According to DFT (PBEsol), Ca5ZnO6 (C2/m) has a directionally averaged hole effective mass (harmonic mean) of 1.103 m_0, an isotropic shear modulus μ (Hill approximation) of 67.21 GPa, a VRH Young's modulus of 170.3 GPa, an isotropic Poisson ratio (VRH) of 0.267 and a longitudinal wave speed cL in a polycrystal of 7.377 km/s.
At the hybrid DFT (HSE06) level, LaYCu2S2Te2 (Pc) shows a computed band gap of 1.1 eV.
At the DFT (PBEsol) level, InAl2P2Sb (P3m1) shows a bulk modulus B of 63 GPa.
At the rMS-RPBEl level, the (110) surface of Zr3TaSi2 (Fmm2) (6.8 Å film) (remark: doubtful: it includes the strain energy of another functional's geometry) shows a surface energy of 2.2 J/m2.
According to PBEsol+DMFT, the neutral vanadium self-interstitial in SrVZnF6 (P312) (27-atom cell) has a largest screened d-shell local moment in the paramagnetic phase of 2.996 μ_B and a highest instantaneous on-site magnetic moment of the d electrons of 3.059 μ_B.
At the DFT (PBEsol) level, the Ag_Pt defect in Ru2PtCuAl2 (P4/mmm) (1 in 4) shows a substitutional energy of 1.6 eV.
At the MS1 level, Na2TiF6 (P-31m) shows an atomic volume of 13 Å³/atom. As measured, Na2TiF6 (P-3m1) has a volume of 13.93 Å³/atom (diffraction).
According to DFT (PBEsol), the Gd_Ra defect in Ra2VNbO6 (I4/mmm) (1 in 6) (remark: not the ground state) has an a-axis lattice constant of 5.707 Å, a c of 8.027 Å, an average distance from the dopant site to its 12 nearest neighbors of 2.759 Å and a ΔV/V (per-atom volumes) of -1.837 %.